- L12 FeNi3 (space group Pm-3m, No. 221): DFT (PBEsol) stiffness matrix element C44 145.4 GPa, maximum local spin moment 2.828 Bohr magnetons; vs lab value: C44 = 124 GPa (298 K), ordered moment = 2.97 μB (Cu3Au type (L1_2), for Fe, 298 K, neutron diffraction and magnetization)
- BiNaSeTe (space group R3m, No. 160): PET-MAD-S 1.6 (machine-learned potential) stiffness matrix element C44 18.02 GPa, Poisson's ratio (Voigt–Reuss–Hill average) 0.259, vL (polycrystal) 3.067 km s⁻¹, transverse acoustic velocity vT in polycrystalline form 1.750 km s⁻¹, Debye temperature from elastic wave velocities 186.3 K
- In4P2AsBi (space group R3m, No. 160): SevenNet-l3i5 (machine-learned potential) stiffness matrix element C44 17.27 GPa, Poisson's ratio (Voigt–Reuss–Hill average) 0.303, vL (polycrystal) 3.540 km s⁻¹, transverse acoustic velocity vT in polycrystalline form 1.882 km s⁻¹, Debye temperature from elastic wave velocities 200.5 K
- Co4AgCu3 (space group I4/mmm): SevenNet-l3i5 (machine-learned potential) stiffness matrix element C44 97.05 GPa, Poisson's ratio (Voigt–Reuss–Hill average) 0.357
- Al7P3As2Sb2 (space group R3m, No. 160): SevenNet-0 (machine-learned potential) stiffness matrix element C44 19.29 GPa, Poisson's ratio (Voigt–Reuss–Hill average) 0.330, empirical-model Hv 3.846 GPa, vL (polycrystal) 5.465 km s⁻¹, transverse acoustic velocity vT in polycrystalline form 2.755 km s⁻¹, Debye temperature from elastic wave velocities 319.4 K
- titanium (Ti) (space group Fm-3m, No. 225): DFT (PBE) stiffness matrix element C44 57.17 GPa, Poisson's ratio (Voigt–Reuss–Hill average) 0.353, vL (polycrystal) 5.892 km s⁻¹, transverse acoustic velocity vT in polycrystalline form 2.807 km s⁻¹, Debye temperature from elastic wave velocities 362.9 K; vs lab value: Ti (P63/mmc): Poisson's ratio = 0.34 (>99% purity), longitudinal speed of sound = 6070 m/s, or 6.07 km/s (298 K), transverse speed of sound = 3182 m/s (293 K), Debye temperature = 425 K (calorimetric, low-temperature specific heat)
- Cd3Nb (space group Pm-3m, No. 221): DFT (PBEsol) stiffness matrix element C44 73.41 GPa, Poisson's ratio (Voigt–Reuss–Hill average) 0.289, vL (polycrystal) 4.481 km s⁻¹, transverse acoustic velocity vT in polycrystalline form 2.441 km s⁻¹, Debye temperature from elastic wave velocities 304.6 K
- aluminium (Al) (space group Fm-3m, No. 225): DFT (PBEsol) stiffness matrix element C44 38.55 GPa, Poisson's ratio (Voigt–Reuss–Hill average) 0.317, vL (polycrystal) 6.819 km s⁻¹, transverse acoustic velocity vT in polycrystalline form 3.527 km s⁻¹, Debye temperature from elastic wave velocities 464.8 K; vs lab value: C44 = 28.5 GPa (cubic, single crystal, 298 K), Poisson's ratio = 0.33 (fcc), longitudinal speed of sound = 6320 m/s (acoustic wave velocities), transverse speed of sound = 3111 m/s (isotropic, derived from tabulated elastic moduli), Debye temperature = 398 K (calorimetric, fitted to heat capacity curve)
- Au2ScGaSe4 (space group P-3m1): DFT (PBE) (remark: doubtful) stiffness matrix element C44 6.12 GPa, Poisson's ratio (Voigt–Reuss–Hill average) 0.382, vL (polycrystal) 3.218 km s⁻¹, transverse acoustic velocity vT in polycrystalline form 1.407 km s⁻¹, Debye temperature from elastic wave velocities 160.2 K
- NbW4 (space group I4/mmm, No. 139): PET-OMat-S (machine-learned potential) stiffness matrix element C44 100.8 GPa, Poisson's ratio (Voigt–Reuss–Hill average) 0.315, vL (polycrystal) 5.010 km s⁻¹, transverse acoustic velocity vT in polycrystalline form 2.603 km s⁻¹, Debye temperature from elastic wave velocities 340.4 K
- ordered MgS0.5Se0.25Te0.25 (space group P3m1, No. 156): PET-OMat-S (machine-learned potential) stiffness matrix element C44 14.16 GPa, Poisson's ratio (Voigt–Reuss–Hill average) 0.345, vL (polycrystal) 4.758 km s⁻¹, transverse acoustic velocity vT in polycrystalline form 2.312 km s⁻¹, Debye temperature from elastic wave velocities 259.1 K
- NbHfC2 (space group P4/mmm, No. 123), cell parameters taken from TaNbC2: PET-OMat-S (machine-learned potential) stiffness matrix element C44 162.7 GPa, Poisson's ratio (Voigt–Reuss–Hill average) 0.237, vL (polycrystal) 7.371 km s⁻¹, transverse acoustic velocity vT in polycrystalline form 4.326 km s⁻¹, Debye temperature from elastic wave velocities 635.8 K
- RuCoNiGe6 (space group P3m1): MACE-MPA-0 (machine-learned potential) stiffness matrix element C44 33.91 GPa
- CdHgZn2S4 (space group P3m1), P3m1 order with 30% unlike pairs: SevenNet-l3i5 (machine-learned potential) stiffness matrix element C44 16.16 GPa, maximum zone-centre vibrational frequency of the computational cell 311.4 cm⁻¹, total energy with respect to the P3m1 configuration with 20% unlike-atom pairs 1.222 meV atom⁻¹, Poisson's ratio (Voigt–Reuss–Hill average) 0.356, vL (polycrystal) 4.053 km s⁻¹, transverse acoustic velocity vT in polycrystalline form 1.918 km s⁻¹
- Ru3Pt (space group Pm-3m), on the lattice of Fe3Pt: DFT (PBEsol) stiffness matrix element C44 371.6 GPa, Poisson's ratio (Voigt–Reuss–Hill average) 0.274, vL (polycrystal) 7.475 km s⁻¹, transverse acoustic velocity vT in polycrystalline form 4.172 km s⁻¹, Debye temperature from elastic wave velocities 598.5 K
- AlGaAuP3 (space group P3m1, No. 156): PET-OMat-S (machine-learned potential) stiffness matrix element C44 21.64 GPa
- BiAg2 (space group R-3m, No. 166): PET-OMAD-S (machine-learned potential) stiffness matrix element C44 23.06 GPa, Poisson's ratio (Voigt–Reuss–Hill average) 0.383, vL (polycrystal) 3.054 km s⁻¹, transverse acoustic velocity vT in polycrystalline form 1.331 km s⁻¹, Debye temperature from elastic wave velocities 161.1 K
- ordered In0.5Ga0.25Al0.25P (space group P-42m, No. 111): MACE-MPA-0 (machine-learned potential) stiffness matrix element C44 49.49 GPa, Poisson's ratio (Voigt–Reuss–Hill average) 0.296, empirical-model Hv 5.759 GPa, vL (polycrystal) 5.773 km s⁻¹, transverse acoustic velocity vT in polycrystalline form 3.106 km s⁻¹, Debye temperature from elastic wave velocities 359.7 K
- SnNi2 (space group P63/mmc, No. 194): PET-OMat-S (machine-learned potential) stiffness matrix element C44 24.44 GPa, Poisson's ratio (Voigt–Reuss–Hill average) 0.380, vL (polycrystal) 4.661 km s⁻¹, transverse acoustic velocity vT in polycrystalline form 2.054 km s⁻¹, Debye temperature from elastic wave velocities 286.5 K
- Co3ZnC (space group Pm-3m): DFT (PBE) stiffness matrix element C44 90.91 GPa, maximum local spin moment 0.393 Bohr magnetons, Poisson's ratio (Voigt–Reuss–Hill average) 0.281, vL (polycrystal) 6.779 km s⁻¹, transverse acoustic velocity vT in polycrystalline form 3.743 km s⁻¹, Debye temperature from elastic wave velocities 568.8 K
- B2 YZn (space group Pm-3m): DFT (PBE) stiffness matrix element C44 43.30 GPa, Poisson's ratio (Voigt–Reuss–Hill average) 0.268, vL (polycrystal) 4.325 km s⁻¹, transverse acoustic velocity vT in polycrystalline form 2.436 km s⁻¹, Debye temperature from elastic wave velocities 283.9 K; vs lab value: C44 = 47.3 GPa (single crystal, single-crystal measurement), Debye temperature = 307 K (from the elastic constants, on a single crystal)
- face-centered cubic platinum: r2SCAN meta-GGA stiffness matrix element C44 57.97 GPa; vs lab value: C44 = 73.4 GPa (single crystal, 300 K, inelastic X-ray scattering)
- Zn3SeTe2 (space group P3m1, No. 156): Stillinger-Weber (force field) stiffness matrix element C44 25.23 GPa, Poisson's ratio (Voigt–Reuss–Hill average) 0.321, vL (polycrystal) 4.399 km s⁻¹, transverse acoustic velocity vT in polycrystalline form 2.261 km s⁻¹, Debye temperature from elastic wave velocities 252.9 K
- AlGa4InAs6 (space group P3m1, No. 156): GFN1-xTB (tight binding) stiffness matrix element C44 19.18 GPa, Poisson's ratio (Voigt–Reuss–Hill average) 0.313, empirical-model Hv 3.866 GPa, vL (polycrystal) 4.315 km s⁻¹, transverse acoustic velocity vT in polycrystalline form 2.252 km s⁻¹, Debye temperature from elastic wave velocities 260.6 K